Simulation summary

Crystal  Symmetry  Theory  Remark  ΔEf [eV per atom]  experimental value
monoclinic AuAg2Sn4  C2/m  HSE06 hybrid DFT  -  0.01  -
tetragonal YCo2B2  I4/mmm  PET-OMat-S (machine-learned potential)  -  -0.57  -
B19 VPt  -  RPA@r2SCAN  -  -0.64  -
Ru3Ir2Cu2  R-3m  rMS-RPBEl  doubtful: it includes the strain energy of another functional's geometry  0.14  -
rhombohedral Pt3Cu2  R-3m  PET-OMAD-S (machine-learned potential)  -  -0.13  -
monoclinic AgSO3  P2_1/m  SevenNet-0 (machine-learned potential)  doubtful: it relaxed to a cell whose proportions differ from the given one's by over 8%  -0.56  -
trigonal Sn5Ge10Pb  P3m1  r2SCAN meta-GGA  -  0.11  -
monoclinic Y5Mo2O12  C2/m  r2SCAN meta-GGA  -  -3.41  -
Pt6NiBi  P4/mmm  HSE06 hybrid DFT  doubtful  -0.20  -
orthorhombic Na3NpO4  Fmmm  r2SCAN meta-GGA  -  -2.52  -
orthorhombic C3N  Cmmm  r2SCAN+rVV10  -  -0.04  -
trigonal ordered Hf1.5Ti0.5CTe  P-3m1  r2SCAN meta-GGA  -  -0.95  -
TiAgCo2  P4/mmm  HSE06 hybrid DFT  doubtful: it includes the strain energy of another functional's geometry  0.02  -
InGa4AlN6  Pmm2  DFT-LDA  doubtful: it includes the strain energy of another functional's geometry  -0.76  -
trigonal TaSnSe4  P-3m1  HSE06+D3(BJ)  doubtful: it includes the strain energy of another functional's geometry  -0.60  -
tetragonal Ti2NbAl5  I4/mmm  optB88-vdW  -  -0.39  -
triclinic C42F28  P-1  SevenNet-0+D3(BJ) (machine-learned potential)  doubtful: it relaxed to a cell whose proportions differ from the given one's by over 8%  -0.64  -
monoclinic Si2SbTe2Se  Pm  r2SCAN+rVV10  -  0.05  -
trigonal TaPt4S6Se4  P3m1  r2SCAN+rVV10  -  -0.59  -
monoclinic Si2H8NO2P  P2_1/c  PBEsol+D3(BJ)  doubtful: it includes the strain energy of another functional's geometry  -0.53  -
trigonal ordered Hf0.75Ti0.25P  P3m1  PET-OMAD-S (machine-learned potential)  -  -1.35  -
CaO  Pm-3m  DFT-LDA  doubtful: it includes the strain energy of another functional's geometry  -2.87  CaO (Fm-3m): formation enthalpy -635 kJ/mol (298 K, Kubaschewski thermochemical tables)
cubic TaCoNiTi  F-43m  BLYP  -  -0.25  -
ZrSn2S2Se4  Cm  r2SCAN+rVV10  doubtful: it includes the strain energy of another functional's geometry  -0.84  -